First-principles data

## PdCo3 (Pm-3m), on the lattice of PdCu3
PET-OMat-S (machine-learned potential) results
softest optical mode frequency at q = 0 (negative if unstable): 77.58 cm⁻¹

## NiSi2 (Fm-3m), -1.6% uniaxial strain along [001]
LDA results
calculated density: 4.963 g/cc
⟨dNN⟩: 2.320 Å
distance from nickel to the closest atom in its first coordination shell: 2.320 Å
maximum distance from Ni to its first-shell neighbors: 2.320 Å
⟨ε⊥⟩: 0.660 %
measured: unstrained NiSi2 (cubic, Fm-3m): density 4.83 g/cm³ (298 K)

## Hf2MnNi (P4/mmm)
PBE results
mean density of states in a window of roughly ±0.2 eV centred on EF: 0.747 states/eV per atom
average Fermi velocity: 3.440 10⁵ m/s

## zinc-blende gallium phosphide
PET-OMAD-S+D3(BJ) (machine-learned potential) results
cell volume per atom: 20 A^3/atom
measured: volume 20.24 Å³/atom (diffraction)

## Al2GaInO6 (R3), +3% uniaxial strain along [11-20], other dimensions held
PBE results
conduction-band effective mass: 0.28 m_e

## O7Pb3Zr2 (I4/mmm)
MACE-MPA-0 (machine-learned potential) results
cell volume per atom: 16 A^3/atom

## Ruddlesden–Popper Li2Nb2O7Sr (I4/mmm), +1.5% biaxial strain in the (001) plane
PBEsol results
strain energy per atom: 5.246 meV/atom
average in-plane normal stress (+ tensile, − compressive): 4.895 GPa

## LaNaO4Ti (I4mm)
SevenNet-l3i5 (machine-learned potential) results
cell volume per atom: 13 A^3/atom

## CaNb2O6Sr (P4/mmm)
optB86b-vdW results
remark: doubtful: it includes the strain energy of another functional's geometry
formation energy per atom: -2.9 eV atom⁻¹

## AuCoMn2 (P4/mmm)
CHGNet 0.3.0 (machine-learned potential) results
remark: not the ground state
cell volume per atom: 14 A^3/atom

## PtS2 (platinum disulfide) (P-3m1), +1.6% biaxial strain in the (0001) plane, other dimensions held
GFN1-xTB (tight binding) results
strain energy per atom: 4.384 meV/atom
average in-plane normal stress (+ tensile, − compressive): 2.697 GPa

## filled skutterudite LaOs4Sb12
LDA (VWN) results
remark: doubtful
mean density of states in a window of roughly ±0.4 eV centred on EF: 0.321 states/eV per atom

## AsBi2SbSe3Te3, sheet
LDA results
remark: doubtful
IP: 5.7 eV

## ScAl3O6 (Pm)
PBEsol results
cell volume per atom: 15 A^3/atom

## MoSi8V2W (Cmm2)
PET-OMAD-S (machine-learned potential) results
remark: without LO-TO splitting
top zone-centre optical mode: 425 cm⁻¹

## ScGa2AlN4 (Pm)
HSEsol results
calculated minimum direct band gap: 3.765 eV

## Co2F8LaNa (I422)
PBE+U results
a: 5.538 Å
lattice parameter c: 10.87 Å

## GeO4Si (C222_1), +1% uniaxial strain along [001]
PET-OMAD-S (machine-learned potential) results
cell volume per atom: 15 A^3/atom

## O9TlW3 (P6mm), -1.2% biaxial strain in the (10-10) plane
PET-OMat-S (machine-learned potential) results
cell volume per atom: 14 A^3/atom

## Pb3S4Sn (P4/mmm)
SevenNet-0 (machine-learned potential) results
incompressibility: 50 GPa

## Br2InLi (P4/mmm)
PBE results
cell volume per atom: 27 A^3/atom

## Al3GaN4 (P-4m2), -3.6% biaxial strain in the (110) plane
PBEsol results
softest optical mode frequency at q = 0 (negative if unstable): 183.3 cm⁻¹

## PtS2Se2V (P-3m1)
PBE+D3(BJ) results
formation energy per atom: -0.6 eV atom⁻¹

## NbO4V (Cmmm), +1% biaxial strain in the (100) plane
PBE results
a: 6.601 Å
unit-cell edge length b: 6.798 Å
lattice parameter c: 3.032 Å
calculated density: 5.074 g/cc
⟨dNN⟩: 2.006 Å
distance from vanadium to the closest atom in its first coordination shell: 1.995 Å

## kutnahorite (C2CaMnO6), on the lattice of CaMgC2O6
AM05+U results
conduction-band effective mass: 1.37 m_e

## Ni3PtZn4 (R3)
PET-OMat-S (machine-learned potential) results
remark: without LO-TO splitting
top zone-centre optical mode: 254 cm⁻¹

## Pb2SeTe (P4mm), -1% uniaxial strain along [001]
LDA results
softest optical mode frequency at q = 0 (negative if unstable): -31.49 cm⁻¹

## AuInS2 (P3m1)
r2SCAN results
calculated band gap: 0.0 eV

## Al2InN3 (P3m1)
revPBE results
remark: doubtful: it includes the strain energy of another functional's geometry
formation energy per atom: -0.6 eV atom⁻¹

## Al2O9Sc3Y (P3m1)
LDA results
calculated minimum direct band gap: 3.014 eV

## AgAu2Sn (P-6m2)
MS2 results
mean density of states in a window of roughly ±0.2 eV centred on EF: 0.497 states/eV per atom
average Fermi velocity: 8.147 10⁵ m/s

## CNb4P3 (Pmmm)
SevenNet-0 (machine-learned potential) results
cell volume per atom: 15 A^3/atom